OsEr5Ge3 in P63/mcm, hexagonal, neutral Os vacancy (V_Os) by r²SCAN (remark: 4f moments left out) => change in total supercell magnetisation on introducing a vacancy 0.00 μ_B
HfGe in P21/m, monoclinic, (310) face by the study of adsorption in HSE06 (starting from r2SCAN's structures) => hybrid-DFT (HSE06) adsorption energy for *H -0.23 eV, hybrid-DFT (HSE06) adsorption energy for *N -0.72 eV, ΔΔE_ads(H − N) from HSE06 hybrid DFT 0.48 eV
Hf3Sc2GeSe10 in P-1, triclinic by r²SCAN => V/N 26.0 Å³/atom
MgPa2O6 in P-31m by r²SCAN => net magnetic moment μ 0.00 μB per atom
HfSi3S8 in P21, monoclinic by r2SCAN+rVV10 => shear modulus of elasticity 13 GPa, Young's modulus E 32 GPa
Ti3NbVO11 in P21/m by r2SCAN+rVV10 => net magnetic moment μ 0.00 μB per atom
K3SbTe3 in R3m, rhombohedral by HSE06+D3 => theoretical Eg 1.44 eV
hexagonal tungsten disilicide in P6222, hexagonal, (10-11) face by r2SCAN+rVV10 (remark: may be polar) => γ_surf 2.32 J m⁻²
Ti2Hf2N3 in C2/m, monoclinic, He at an interstitial site (He_i) by r²SCAN (remark: in a cell of 14 atoms) => single-atom helium binding energy in the host -3.19 eV, partial atomic volume of a single added He atom 5.4 Å3
Sc3Lu3Gd10O24 in R-3, rhombohedral, site: Gd1 by an estimate of Ce³⁺'s light (PBEsol ΔSCF and a learned potential's force constants, scaled to measurement) => estimated Ce³⁺ 5d→4f emission energy 1.65 eV
ordered MgTe0.2Se0.4S0.4 in I-4m2, tetragonal by HSE06 => theoretical Eg^dir 2.84 eV, theoretical Eg (with SOC) 2.55 eV
ordered Mg0.5Hg0.5SiP2 in I-4, tetragonal, (110) face by r²SCAN => γ_surf 0.81 J m⁻²